DFT results

revTPSS gives Lu2ScInN (P4/mmm) a calculated bandgap energy of 0.00 eV. DFT-HSE06 predicts that SnC2N2Se2 (P-1) (on the lattice of SnC2N2S2) has a calculated bandgap energy of 2.76 eV. DFT-HSE06 predicts that pyrochlore indium disilicate (+2% biaxial strain in the (001) plane) has a ρ of 6.162 g/cm³, an average distance from each atom to its closest neighbor of 1.875 Å, a minimum first-shell distance around Si of 1.799 Å, a maximum distance from Si to its first-shell neighbors of 1.832 Å and a (001) out-of-plane strain of -1.323 %. As measured, unstrained In2Si2O7 (C2/m) has a density of 5112 kg/m³. LMBJ gives double perovskite Ba2MoNiO6 (remark: not the ground state) a largest on-site spin moment of 1.802 μ_B. Experimentally, Ba2MoNiO6 (Fm-3m) has an ordered moment of 2.04 μB (for Ni, neutron powder diffraction). TM gives rutile MoO2 (P42/mnm) (-1.5% biaxial strain in the (110) plane) an average DOS within approximately ±0.2 eV of the Fermi level of 0.264 states/eV per atom, a spin polarization P close to the Fermi level of 75.31 % and a largest on-site spin moment of 1.821 μ_B. WC gives BaNbSbO6 (P312) an electron effective mass m* of 0.66 m₀. DFT-PBEsol predicts that Ti2Si2WC5 (P3m1) has a formation energy from the elements of 0.10 eV atom⁻¹. MGGAC predicts that AgAuGa2O4 (C2) has a directional harmonic mean hole mass ⟨1/mh*⟩⁻¹ of 0.985 m₀. DFT (LDA) gives HfRhIn5 (P4/mmm) a volume of 20.4 Å3/atom. WC gives Ti3AuIn2 (P4/mmm) (-3% biaxial strain in the (001) plane) an average DOS within approximately ±0.2 eV of the Fermi level of 1.016 states/eV per atom. DFT-r2SCAN predicts that YScTa2O8 (I-4) (on the lattice of YLuTa2O8) has a calculated bandgap energy of 4.31 eV. SevenNet-l3i5 (machine-learned potential) gives HfTi2W2N5 (R3m) (remark: doubtful: it relaxed to a cell whose proportions differ from the given one's by over 8%) a lowest q = 0 optical phonon frequency ν_opt (minus sign if imaginary) of 40.65 cm⁻¹.